DFT results

crystal & space group & system & method & remark & result & expt. \\
\hline
NpSe & Fm-3m, No. 225 & - & r²SCAN & - & near-Fermi-level density of states (DOS, window half-width ≈ 0.2 eV) 2.069 states/eV per atom; mean carrier speed at the Fermi energy 1.433 10⁵ m/s; spin polarization near the Fermi level 79.24 %; highest spin magnetic moment among all atomic sites 4.090 μB & ordered moment 1.3 μB (for Np) \\
TaV7 & I4/mmm, No. 139 & under 4 GPa & r²SCAN & - & near-Fermi-level density of states (DOS, window half-width ≈ 0.2 eV) 1.641 states/eV per atom & - \\
Cd4Bi2O & I4/mmm, No. 139 & - & r²SCAN & - & near-Fermi-level density of states (DOS, window half-width ≈ 0.2 eV) 0.262 states/eV per atom & - \\
Ca2MgPt4Ge3 & P-4m2, No. 115 & - & HISS & - & near-Fermi-level density of states (DOS, window half-width ≈ 0.2 eV) 0.434 states/eV per atom & - \\
PtCu5Al4 & P3m1, No. 156 & - & GGA-PBEsol & doubtful & near-Fermi-level density of states (DOS, window half-width ≈ 0.2 eV) 0.301 states/eV per atom & - \\
SrMgAl4 & F-43m & - & DFT-LDA & - & near-Fermi-level density of states (DOS, window half-width ≈ 0.2 eV) 0.474 states/eV per atom & - \\
LaMnP2 & R-3m, No. 166 & - & r²SCAN & - & near-Fermi-level density of states (DOS, window half-width ≈ 0.2 eV) 0.618 states/eV per atom; mean carrier speed at the Fermi energy 4.616 10⁵ m/s; spin polarization near the Fermi level 59.76 %; highest spin magnetic moment among all atomic sites 3.782 μB & - \\
CrNi2Ga & P4/mmm & - & HSE & - & near-Fermi-level density of states (DOS, window half-width ≈ 0.2 eV) 0.358 states/eV per atom; spin polarization near the Fermi level 15.63 %; highest spin magnetic moment among all atomic sites 3.459 μB & - \\
RhPtCuAl6 & P4mm, No. 99 & - & r²SCAN & - & near-Fermi-level density of states (DOS, window half-width ≈ 0.2 eV) 0.410 states/eV per atom & - \\
Y2FeC2 & C2/m, No. 12 & spin-polarized, FM & TM & - & near-Fermi-level density of states (DOS, window half-width ≈ 0.2 eV) 0.567 states/eV per atom; spin polarization near the Fermi level 8.67 %; highest spin magnetic moment among all atomic sites 0.780 μB & - \\
Lu3ZnN & P4/mmm & - & DFT-LDA & - & near-Fermi-level density of states (DOS, window half-width ≈ 0.2 eV) 0.931 states/eV per atom & - \\
Ca6In2O & Fm-3m, No. 225 & (110) biaxial strain, ε = +2% & HSE & - & near-Fermi-level density of states (DOS, window half-width ≈ 0.2 eV) 0.866 states/eV per atom; strain energy E_s 5.129 meV/atom; average in-plane normal stress (+ tensile, − compressive) 1.435 GPa & - \\